First-principles data

r²SCAN on r²SCAN+rVV10 geometries predicts that an O atom (in C8H8O2Ru; bonded to C, and to Hf of the surface) of the adsorbed product of the step Ru(chd)(CO)3 → Ru(chd)(CO)2* + CO (chd = 1,3-cyclohexadiene) on hydroxylated monoclinic HfO2(-111), with 2.3 terminal OH and 2.3 bridging OH per nm² (coverage 0.76 per nm²) (remark: the product may have lower forms) has a Bader effective charge of oxygen in the ground state of -1.24 e, a Q_Bader of O (final state, incl. core-hole charge) of -0.75 e and an adsorbate Bader electron gain in the core-hole state (overstates charge transfer) of 0.15. harmonic transition-state theory on r²SCAN+rVV10//rev-vdW-DF2 predicts that the reaction cyclo[C(C(C)(CH))CHCHCCHCH]* → CHCHC(C(C)(CH))CHCHC* on Ru(10-11) (remark: the same calculation in rev-vdW-DF2 missed its lab check on barriers) has a log10 of the forward rate constant in s⁻¹ at 200 °C of 2.4, a log10 of the forward rate constant in s⁻¹ at 300 °C of 4.3, a log10 of the forward rate constant in s⁻¹ at 400 °C of 5.7 and a decadic logarithm of the backward rate coefficient in s⁻¹ at 300 °C of -0.6. ωB97M-V without VV10//ωB97X-D3(BJ) gives gaseous SF2 (name: sulfur difluoride) (remark: not checked against measurements) an electronic contribution to the mean static polarizability of 3.56 Å^3. rev-vdW-DF2 predicts that a SiN(CH3)2 surface species on C54-TiSi2(131) with Si and Ti in the outermost layer (axis lengths a < b < c) (remark: this method missed its lab check) has a formation energy referenced to gas-phase CH4, NH3, SiH4 and H2 of -0.23 eV. r²SCAN with semicore states predicts that a Ga atom (bonded to 4 O at 1.82 to 1.86 Å) in amorphous InGaZnO4 of low density (5.24 g/cm³) (defect-free, quenched sample 3) (remark: such values missed their lab check; a learned potential made the glass) has a ⁷¹Ga QCC (C_Q) of -17.3 MHz. a collision-limit estimate on ωB97M(2)//PBE0-D3(BJ) predicts that the gas-phase reaction Ti(NH2)2(NMe2)2 → Ti(NH2)2(NMe2) + NMe2 (remark: not checked against measurements) has a log10 of an upper bound on the high-pressure rate constant in s⁻¹ at 200 °C of -16.2, a log10 of an upper bound on the high-pressure rate constant in s⁻¹ at 300 °C of -10.0 and a log10 of an upper bound on the high-pressure rate constant in s⁻¹ at 400 °C of -5.6. HSE06 at r²SCAN's lattice gives F on O's site next to a vacancy of Si in α-quartz SiO2 in P3221 (charge -1, C1 symmetry) a F–Si bond length at the defect of 1.567 angstrom and an O-O bond distance at the defect site of 1.444 angstrom. r²SCAN predicts that L12 Pd3Sc in Pm-3m, #221 has a lattice constant a of 3.974 angstrom. As measured, it has a = 3.958 Å (diffraction). DD-PBE0 on HSE06 geometries predicts that Al on Zr's site in monoclinic ZrO2 in P21/c (charge 0, spin 1/2, about C1 symmetry, nucleus: Zr with 7 O at 2.05 to 2.32 Å, 2.32 Å from the atom with the most spin) (remark: a lower, rearranged state exists) has a quadrupolar coupling constant of ⁹¹Zr of -38.3 MHz and a site spin magnetisation (Voronoi-cell integration) of -0.011 electrons. LAK with a full core hole on r²SCAN geometries predicts that an O atom (neighbours Ga at 1.94 Å (which has 5 O), Zn at 2.05 Å (4 O), In at 2.21 Å (5 O), In at 2.23 Å (6 O); 2.57 Å from the defect) at an O vacancy (charge +2; the missing O was bonded to 3 In and 1 Zn; nearest metals Zn at 2.1 Å, In at 2.4 Å, In at 2.7 Å, In at 2.8 Å and Ga at 3.2 Å) in amorphous mixed oxide of indium, gallium and zinc in the atomic proportions 4:1:1 (remark: such values missed their lab check; a learned potential made the glass; includes a lasting rearrangement of the glass) has a change in oxygen K-edge X-ray absorption onset energy from that of the same atom without the defect of -0.16 eV and an E_centroid(with defect) − E_centroid(without defect) for the same atom's O K-edge absorption of 0.01 eV. B2GP-PLYP-D3(BJ)//ωB97X-D3(BJ) gives the gas-phase electron-impact dissociative ionization e + GeF3Br → GeF3⁺ + Br + 2e (remark: not checked against measurements) a 0 K thermochemical threshold energy of 13.48 eV. ωB97X-D3(BJ) gives gaseous LuH3⁻ (doublet, anion of: lutetium trihydride) a harm. freq. (mode 1/6, ascending) of 486 1/cm, a harm. freq. (mode 2/6, ascending) of 495 1/cm, a harm. freq. (mode 3/6, ascending) of 496 1/cm, a harm. freq. (mode 4/6, ascending) of 1322 1/cm, a harm. freq. (mode 5/6, ascending) of 1326 1/cm and a harm. freq. (mode 6/6, ascending) of 1391 1/cm.